DFT results

Task: estimate the QSGW result for Cs₂AsF₅ (space group I4mm).
Answer: theoretical lowest direct band-gap energy E_dir 8.806 eV

Task: estimate the hybrid DFT (HSE06) result for LaInO₃ (space group P6₃/mmc).
Answer: volume per atom 15.6 A^3/atom
In the lab, LaInO3 (Pnma) shows a volume of 13.97 Å³/atom (295 K, diffraction).

Task: estimate the DFT (PBEsol) result for Zr₆Ti₄MgAg (space group I4/mmm).
Answer: bulk modulus K 94 GPa

Task: estimate the MACE-MPA-0 (machine-learned potential) result for La₄Pd₃O₈ (space group I4/mmm) (-0.8% biaxial strain in the (001) plane).
Answer: volume per atom 14.9 A^3/atom

Task: estimate the SCAN+rVV10 result for GaAl₃SeTe₅ (space group Pm) (remark: doubtful: the gap is so narrow that the bands may be crossed or inverted).
Answer: theoretical lowest direct band-gap energy E_dir 0.717 eV

Q: What does DFT (PBEsol) give for KLiZnO₂ (space group P3m1)?
A: The Debye temperature from elastic constants is 488.9 K.

Task: estimate the hybrid DFT (HSE06) result for Ag₆TeO₆ (space group R-3).
Answer: theoretical band gap 1.21 eV

Task: estimate the DFT (LDA) result for zinc-blende InSb (+1.2% uniaxial strain along [110]).
Answer: volume per atom 33.9 A^3/atom
Measurements on unstrained InSb (F-43m) find a volume of 33.85 Å³/atom (diffraction).

Task: estimate the HSE06+D3(BJ) result for HfPtS₃Te (space group P3m1).
Answer: conduction-band effective mass 0.56 mₑ

Task: estimate the DFT (PBEsol) result for ordered Sn₀.₂₅Si₀.₇₅ (space group Cm) (-1.5% biaxial strain in the (001) plane).
Answer: volume per atom 22.7 A^3/atom

Task: estimate the hybrid DFT (HSE06) result for K₂NaH₂F (space group Cmcm).
Answer: conduction-band effective mass 0.90 mₑ

Q: What does DFT (PBEsol) give for CaFe₂S₄ (space group I4/m)?
A: The volume per atom is 18.9 A^3/atom.

Task: estimate the hybrid DFT (HSE06) result for CuAl5 (space group I4/mcm).
Answer: theoretical band gap 0.00 eV

Q: What does AM05 give for ordered Mg₀.₂₅Zn₀.₇₅Se (space group R3m)?
A: The min. optical phonon freq. at Γ (imag. as negative) is 36.12 cm^-1.

Task: estimate the PET-OMat-S+D3(BJ) (machine-learned potential) result for ZrPbS₃Se (space group Cmc2₁).
Answer: bulk modulus K 28 GPa

Task: estimate the DFT (PBEsol) result for CdZnSSe (space group Pmm2).
Answer: volume per atom 23.4 A^3/atom

Task: estimate the DFT (PBEsol) result for Cs2SnCl5Br (space group I4mm).
Answer: total (electronic + ionic) dielectric constant 6.5

Task: estimate the DFT (r2SCAN) result for Nb₆Cu₃Ag (space group Amm2) (-1.5% biaxial strain in the (010) plane).
Answer: D(E) averaged from about 0.2 eV below to about 0.2 eV above EF 0.562 states/eV per atom, strain energy per atom 6.915 meV atom⁻¹ and mean biaxial stress (tension positive) -4.723 GPa

Q: What does hybrid DFT (HSE06) give for Ti₄NO (space group P2/m)?
A: The D(E) averaged from about 0.2 eV below to about 0.2 eV above EF is 0.283 states/eV per atom, the G_Hill is 148.8 GPa, the polycrystalline Young's modulus (Hill) is 361.7 GPa, the Poisson's ratio (Voigt–Reuss–Hill average) is 0.215, the isotropic aggregate VP is 8.961 km/s and the aggregate shear-wave velocity VS is 5.398 km/s.

Q: What does GAM give for Hg₇S₅Se₂ (space group R3m) (remark: doubtful: it includes the strain energy of another functional's geometry)?
A: The enthalpy of formation is 0.06 eV atom⁻¹.

Task: estimate the DFT (PBEsol) result for GaAlS2 (space group Pnma).
Answer: orientationally averaged effective hole mass (harmonic average) 0.497 mₑ, G_Hill 23.75 GPa, polycrystalline Young's modulus (Hill) 58.87 GPa, Poisson's ratio (Voigt–Reuss–Hill average) 0.239 and isotropic aggregate VP 4.621 km/s

Task: estimate the DFT (r2SCAN) result for Sc2Zn2AsSbO2 (space group P4mm).
Answer: D(E) averaged from about 0.2 eV below to about 0.2 eV above EF 0.152 states/eV per atom

Q: What does hybrid DFT (HSE06) give for Ir2PbGe (space group P-6m2)?
A: The theoretical band gap is 0.00 eV.

Task: estimate the vdW-DF-cx result for In₂AlN₃ (space group P3m1) (at 10 GPa).
Answer: theoretical lowest direct band-gap energy E_dir 0.514 eV

Task: estimate the sX-LDA result for Sn₂P₂Te₅ (space group P-3m1) (remark: doubtful: the gap is so narrow that the bands may be crossed or inverted).
Answer: theoretical band gap 0.14 eV

Task: estimate the DFT (LDA) result for In₄AlBi₄Sb (space group P1) (remark: doubtful: it includes the strain energy of another functional's geometry).
Answer: enthalpy of formation 0.02 eV atom⁻¹

Q: What does r²SCAN+rVV10 give for AgBSe₂ (space group C2/c) (remark: doubtful: it relaxed to a cell whose proportions differ from the given one's by over 8%)?
A: The volume per atom is 19.7 A^3/atom.

Q: What does hybrid DFT (HSE06) give for Sc₃CoAl₃Ga₂ (space group P-62m)?
A: The theoretical band gap is 0.00 eV.

Q: What does r²SCAN-L give for W₂RuNi (space group Pmm2)?
A: The enthalpy of formation is 0.09 eV atom⁻¹.

Task: estimate the DFT (r2SCAN) result for Al₃As₂Sb (space group I-4m2) (+2.25% biaxial strain in the (110) plane).
Answer: strain energy per atom 8.111 meV atom⁻¹ and mean biaxial stress (tension positive) 2.261 GPa

Q: What does DFT (r2SCAN) give for CaLa₂Te₃ (space group P-3m1) (+5.4% shear strain between [0001] and [1-100])?
A: The D(E) averaged from about 0.2 eV below to about 0.2 eV above EF is 0.444 states/eV per atom, the strain energy per atom is 13.07 meV atom⁻¹ and the τ is 2.332 GPa.

Q: What does DFT (PBEsol) give for BiSc2AlN4 (space group Pmmm) (remark: without LO-TO splitting)?
A: The maximum zone-center phonon frequency (no LO-TO splitting) is 596 cm^-1.